At the SevenNet-0 (machine-learned potential) level, rock-salt InSe [Fm-3m] (at 1 GPa) shows a volume of 25.6 Å3/atom.
At the GFN1-xTB (tight binding) level, GaAs (gallium(III) arsenide) ((001) biaxial strain, ε = +1.5%) shows a volume of 24.4 Å3/atom. Experimentally, unstrained GaAs (F-43m) has a volume of 22.59 Å³/atom (diffraction).
At the GGA-PBE level, TaW₃GeSi₇ [Cm, monoclinic] (+4.5% uniaxial strain parallel to [010]) shows a volume of 14.5 Å3/atom.
At the rVV10 level, Si2CGe [P-6m2] (at 3 GPa) shows a volume of 19.4 Å3/atom.
At the GGA-PBEsol level, In₂Ga₅N₇ [I4̄m2, tetragonal] ((001) biaxial strain, ε = -1.6%) shows a volume of 12.3 Å3/atom.
According to DFT-LDA, InSbSe3 [R3m] has a volume of 25.4 Å3/atom.
According to PET-MAD-S 1.6 (machine-learned potential), TiO₂ (titania) [P3₂21, trigonal] (-0.8% uniaxial strain parallel to [11̄00]) has a volume of 19.7 Å3/atom. Measurements on unstrained TiO2 (P42/mnm) find a volume of 10.39 Å³/atom (diffraction).
At the DFT-LDA level, MgZnO2 [Cm] shows a volume of 11.6 Å3/atom.
At the GGA-PBEsol level, chalcopyrite copper gallium disulfide [I4̄2d, tetragonal] ((100) biaxial strain, ε = +1.2%) shows a volume of 18.8 Å3/atom. Measurements on unstrained CuGaS2 (I-42d) find a volume of 18.72 Å³/atom (diffraction).
According to PET-OMat-S (machine-learned potential), W₃CrN₄ [P3m1, trigonal] has a volume of 11.6 Å3/atom.
According to DFT-LDA, Ta₂O₅ (tantalum(V) oxide) [Pmm2, orthorhombic] has a volume of 12.2 Å3/atom. Experimentally, Ta2O5 (Pmmm) has a volume of 12.73 Å³/atom (diffraction).
At the r²SCAN level, LuScSi₂O₇ [C2, monoclinic] shows a volume of 12.0 Å3/atom.
According to r²SCAN, Cu2ScGaO4 [P-3m1] has a volume of 11.9 Å3/atom.
According to r²SCAN, CuCd [Fd3̄m, cubic] has a volume of 16.0 Å3/atom.
According to r²SCAN, stannite copper cadmium tin selenide ((001) biaxial strain, ε = +0.5%) has a volume of 24.7 Å3/atom. When unstrained Cu2CdSnSe4 (I-42m) is measured, the volume is 24.26 Å³/atom (diffraction).
At the PBE+U level, gamma-cuprous bromide [F4̄3m, cubic] shows a volume of 23.9 Å3/atom. In experiments on CuBr (F-43m), the volume is 23.09 Å³/atom (diffraction).
According to GFN1-xTB (tight binding), HfSi₅C₆ [P3m1, trigonal] has a volume of 12.1 Å3/atom.
According to r2SCAN+rVV10, Sn₃Si₄C₃Ge₄ [R3m, rhombohedral] (P = 4 GPa) has a volume of 17.3 Å3/atom.
At the DFT-LDA level, WMoS₂Se₂ [P3m1, trigonal] (+2% uniaxial strain parallel to [112̄0]) shows a volume of 18.5 Å3/atom.
At the PET-MAD-S 1.6 (machine-learned potential) level, InAlBi2 [P-4m2] (+0.8% biaxial strain in the (001) plane) shows a volume of 35.4 Å3/atom.
At the GGA-PBEsol level, rock-salt indium(III) nitride [Fm3̄m, cubic] shows a volume of 12.6 Å3/atom. Measurements on InN (P63mc) find a volume of 15.39 Å³/atom (diffraction).
According to GGA-PBEsol, MgO [Fm-3m] (-0.8% biaxial strain in the (111) plane) has a volume of 9.3 Å3/atom. When unstrained MgO (Fm-3m) is measured, the volume is 9.34 Å³/atom (diffraction).
According to GGA-PBE, TiMo₂ [I4/mmm, tetragonal] has a volume of 15.8 Å3/atom.
At the AM05 level, perovskite rubidium manganese trifluoride [Pm3̄m, cubic] shows a volume of 15.2 Å3/atom.